We ran B3PW91 on Tl<sub>3</sub>SbS<sub>3</sub> [R3m] and found that its computed band gap is 2.56 eV. In the lab, it shows a band gap of 1.78 eV (optical spectroscopy). We ran DFT (LDA) on NiCu [C2/m] and found that its density of states within about 0.2 eV of the Fermi level is 1.082 states/eV per atom, its mean Fermi velocity is 2.342 10⁵ m/s, its spin polarisation near the Fermi level is -33.22 % and its largest spin moment on one atom is 0.172 μB. When GdLaCu<sub>2</sub>Ge<sub>4</sub> [Immm] is calculated with PBE+U, the lattice constant a is 4.376 Å, the lattice constant b is 8.644 Å and the lattice constant c is 16.68 Å. When wurtzite SnC (+1.5% biaxial strain in the (0001) plane) is calculated with DFT (PBE) (remark: without LO-TO splitting), the top optical phonon is 602 cm⁻¹. We ran PET-MAD-S 1.6 (machine-learned potential) on BiTaC2 [P3m1] and found that its energy of formation is 0.65 eV per atom. We ran r²SCAN+D3(BJ) on ordered AlSe<sub>0.625</sub>S<sub>0.375</sub> [P3m1] (on the lattice of Ga8Se5S3) and found that its computed band gap is 1.36 eV. We ran LAK on Ti<sub>2</sub>VS<sub>2</sub>Se<sub>4</sub> [P3m1] and found that its computed band gap is 0.00 eV. We ran DFT (PBE) on baddeleyite-type NbNO (+1.5% biaxial strain in the (001) plane) (remark: doubtful) and found that its hole mass (harmonic mean over directions) is 1.171 m_e.